{"compound": "Mo3Ru2Nb4", "space_group": "P-3m1, trigonal", "method": "DFT (PBEsol)", "frequency of the lowest Γ-point optical mode (negative values denote imaginary frequencies) [cm-1]": 126.0, "phonon-induced electrical resistivity parallel to the basal plane at 300 K [μΩ·cm]": 31.53, "ρ_ph(300 K) along c [μΩ·cm]": 21.29, "λ_ep": 0.596, "electron MFP at 300 K [nm]": 4.887}
{"compound": "RuVP", "space_group": "F-43m, cubic", "system": "fixed VRuAs cell", "method": "M08-HX", "calculated band gap [eV]": 3.38}
{"compound": "MgAl2GeN4", "space_group": "I-42m", "method": "r2SCAN meta-GGA", "calculated smallest valence-to-conduction band gap at the same k-point [eV]": 3.949}
{"compound": "Al2AgLiTe4", "space_group": "I-42m, tetragonal", "method": "HSE06 hybrid DFT", "ω_max(Γ) of the simulation cell [cm-1]": 364.6}
{"compound": "FeCoB2", "space_group": "Amm2, orthorhombic", "method": "rMS-RPBEl", "remark": "doubtful", "net magnetization [μ_B/atom]": 0.09}
{"compound": "Zn2OSe", "space_group": "I-42d", "method": "HSE06 hybrid DFT", "calculated smallest valence-to-conduction band gap at the same k-point [eV]": 1.770, "harmonic mean of the directional hole effective masses [m_0]": 2.111}
{"compound": "AlCuTi", "space_group": "Imma, orthorhombic", "method": "EAM (force field)", "VRH shear modulus G [GPa]": 29.92, "E_Hill [GPa]": 80.91, "Hill-averaged Poisson ratio": 0.352, "longitudinal acoustic velocity (polycrystalline average) [km s⁻¹]": 5.098, "shear sound speed (polycrystalline) [km s⁻¹]": 2.437, "θ_D from the mean sound velocity [K]": 329.4}
{"compound": "AlB4N5", "space_group": "I-4m2, tetragonal", "method": "HSE06 hybrid DFT", "calculated band gap [eV]": 4.61}
{"compound": "LiCsTeBr6", "space_group": "P312, trigonal", "method": "PBEsol+D3", "bulk modulus B_0 [GPa]": 14}
{"compound": "Mo2N (dimolybdenum nitride)", "space_group": "R-3m, rhombohedral", "system": "P = 2 GPa", "method": "r2SCAN meta-GGA", "volumetric strain [%]": -0.599}
{"compound": "ordered Ba0.5Sr0.5ZnSi", "space_group": "P-3m1, trigonal", "method": "HSE12", "remark": "without LO-TO splitting", "highest optical phonon frequency at Γ [cm-1]": 278}
{"compound": "Sn2Ni3Ag2", "space_group": "R-3m, rhombohedral", "method": "DFT (PBEsol)", "formation energy [eV/atom]": -0.09}
{"compound": "ZnAu2Al", "space_group": "Cm", "method": "DFT (PBEsol)", "bulk modulus B_0 [GPa]": 131}
{"compound": "chalcopyrite AgInSe2", "space_group": "I-42d", "system": "-3% uniaxial strain along [110]", "method": "PET-OMAD-S (machine-learned potential)", "volume per atom [Å3/atom]": 27.1, "experiment": "unstrained AgInSe2 (I-42d): volume 27.27 Å³/atom (diffraction)"}
{"compound": "RbH2PO3S", "space_group": "Cm", "method": "MS0", "remark": "doubtful", "harmonic mean of the directional hole effective masses [m_0]": 6.658}
{"compound": "InGaAl3N5", "space_group": "R3m", "method": "DFT (PBEsol)", "electron band mass [m_0]": 0.23}
{"compound": "InCoSi", "space_group": "P2_1/m, monoclinic", "system": "biaxial ε_∥ = +2%, (010) plane", "method": "PET-OMat-S (machine-learned potential)", "E_strain [meV/atom]": 7.773, "half-trace of the in-plane stress tensor (compression negative) [GPa]": 3.702}
{"compound": "Co2ZrSr", "space_group": "P4/mmm, tetragonal", "system": "fixed CaZrCo2 cell", "method": "HSE06 hybrid DFT", "calculated band gap [eV]": 0.00}
{"compound": "AlAgIrMg", "space_group": "F-43m, cubic", "method": "DFT (PBEsol)", "frequency of the lowest Γ-point optical mode (negative values denote imaginary frequencies) [cm-1]": 114.0, "λ_ep": 0.265, "electron MFP at 300 K [nm]": 18.74}
{"compound": "α-gallium(III) oxide", "method": "DFT (PBEsol)", "volume per atom [Å3/atom]": 9.7, "experiment": "Ga2O3 (C2/m): volume 10.44 Å³/atom (273 K, diffraction)"}
{"compound": "La6Sb3Se2S", "space_group": "C2/m, monoclinic", "method": "DFT (PBEsol)", "volume per atom [Å3/atom]": 30.2}
{"compound": "Ba2Sr2As2O", "space_group": "I4/mmm", "method": "AK13", "electron band mass [m_0]": 0.40}
{"compound": "YNi3Au2", "space_group": "P6/mmm", "method": "r2SCAN+rVV10", "formation energy [eV/atom]": -0.33}
{"compound": "Al2GaP3", "space_group": "P3m1, trigonal", "system": "biaxial ε_∥ = -2.4%, (0001) plane", "method": "r2SCAN meta-GGA", "a-axis lattice constant [Å]": 3.772, "c [Å]": 9.579, "density [g/cm³]": 3.047, "average nearest-neighbor distance ⟨d_NN⟩ [Å]": 2.331, "shortest Al–X distance (X in the first shell) [Å]": 2.330, "largest Al–ligand distance in the first coordination shell [Å]": 2.366}
{"compound": "Sr4SeS3", "space_group": "Cmmm", "method": "HSE06 hybrid DFT", "density [g/cm³]": 3.855, "average nearest-neighbor distance ⟨d_NN⟩ [Å]": 3.031, "a-axis lattice constant [Å]": 8.621, "lattice constant b [Å]": 12.19, "c [Å]": 4.309, "mean separation ⟨d⟩ between sulfur and its 6 closest neighbors [Å]": 3.036}
{"compound": "BiLi2RbBr6", "space_group": "R-3, rhombohedral", "method": "DFT (PBEsol)", "orientationally averaged electronic relative permittivity ε_r,∞": 3.365, "n_∞ (orientational average)": 1.835, "linear birefringence (e-ray index minus o-ray index)": -0.255}
{"compound": "CuAu-type CuInTe2", "method": "HSE06 hybrid DFT", "ω_max(Γ) of the simulation cell [cm-1]": 181.1}
{"compound": "V2BaAs2O11", "space_group": "R-3m, rhombohedral", "system": "fixed BaTa2As2O11 cell", "method": "DD-PBE0", "calculated smallest valence-to-conduction band gap at the same k-point [eV]": 1.660}
{"compound": "TaP (tantalum phosphide)", "space_group": "I4_1md, tetragonal", "method": "DFT (PBEsol)", "frequency of the lowest Γ-point optical mode (negative values denote imaginary frequencies) [cm-1]": 143.8}
{"compound": "K2Mg2Si2O7", "space_group": "P-31m", "method": "SevenNet-0+D3(BJ) (machine-learned potential)", "frequency of the lowest Γ-point optical mode (negative values denote imaginary frequencies) [cm-1]": 134.9}
{"compound": "TaZrC2", "space_group": "P4mm, tetragonal", "method": "DFT (PBEsol)", "phonon-induced electrical resistivity parallel to the basal plane at 300 K [μΩ·cm]": 25.71, "ρ_ph(300 K) along c [μΩ·cm]": 17.85, "λ_ep": 0.634, "electron MFP at 300 K [nm]": 5.402}
{"compound": "SnCdSSe", "space_group": "P-6m2, hexagonal", "system": "fixed CdPbSSe cell", "method": "HSE06 hybrid DFT", "calculated smallest valence-to-conduction band gap at the same k-point [eV]": 0.544}